DFT results

2H-MoTe2, uniaxial strain ε = +0.5% along [11-20] by r²SCAN+rVV10 (remark: without LO-TO splitting) -> top zone-centre optical mode 292 1/cm [expt.: unstrained MoTe2 (P63/mmc): highest zone-centre phonon = 290 cm⁻¹ (micro-Raman)]
HfPt2S2Se4 (No. 12) by r²SCAN+SOC -> directional harmonic mean hole mass ⟨1/mh*⟩⁻¹ 0.639 m_e
BaCaLa2O5 (No. 71) by PBEsol -> CBM effective mass 0.77 m_e
AsTe2Y3 (No. 164) by TM -> heat of formation -1.54 eV/atom
CoPt5 (No. 189) by r²SCAN -> volume per atom 14.9 Å³ per atom
AgF2K (No. 194) by PET-MAD-S 1.6 (machine-learned potential) -> heat of formation -2.03 eV/atom
Be3HgS2Se2 (No. 25), (001) in-plane biaxial strain of -1.6% by HISS -> calculated band gap 2.64 eV
BiLaO6Ti (No. 149), lattice fixed to that of LaZrBiO6 by r²SCAN -> min. optical phonon freq. at Γ (imag. as negative) 55.78 1/cm
Ag2BaCa3Ir2N2 (No. 69) by r²SCAN-L -> volume per atom 21.0 Å³ per atom
C3Sr2 (No. 58) by r²SCAN -> low-frequency dielectric constant 10.8
AlAs3Ga2 (No. 36) by HSE06 -> calculated lowest direct bandgap 1.789 eV
As2In4PSb (No. 111) by r²SCAN+rVV10 -> calculated band gap 0.00 eV
Gd3ScO (Pm-3m), at 4.5 GPa by HISS (remark: not the ground state) -> average DOS within approximately ±0.2 eV of the Fermi level 0.402 states/eV per atom, degree of spin polarisation around EF 24.61 %, maximum spin magnetic moment on a single atom 7.248 μ_B
Co3NiRh2Ti2 (No. 69) by HSE06 -> volume per atom 12.0 Å³ per atom
Sn4S3Se3Te2 (P3m1) by rVV10 (remark: without LO-TO splitting) -> top zone-centre optical mode 277 1/cm
Zn2SeS (P-4m2), 2 + 2 superlattice by vdW-DF-C09 -> volume per atom 21.5 Å³ per atom
Pb3HfTi2O9 (P4mm) by MACE-MPA-0 (machine-learned potential) -> bulk modulus K 69 GPa
BaIn2O4 (No. 182) by PBEsol -> heat of formation -1.76 eV/atom
BrClNa2 (No. 123) by PBEsol -> volume per atom 24.2 Å³ per atom
Bi3GaHf2 (No. 115), (001) in-plane biaxial strain of -1.5% by HSE06 -> average DOS within approximately ±0.2 eV of the Fermi level 0.307 states/eV per atom, strain energy 6.601 meV per atom, average of the two in-plane principal stresses (tension taken as positive) -3.041 GPa
L12 Mn3Ge (Pm-3m), -1.2% uniaxial strain along [001] by CHGNet 0.3.0 (machine-learned potential) -> volume per atom 12.1 Å³ per atom
Li2Lu2STe3 (No. 5) by r²SCAN -> low-frequency dielectric constant 7.0
Ge2LaPdZn (No. 119), (110) in-plane biaxial strain of -2% by PET-MAD-S 1.6 (machine-learned potential) (remark: without LO-TO splitting) -> top zone-centre optical mode 233 1/cm
F6PdSc (No. 2) by PBEsol+DMFT -> calculated band gap 0.97 eV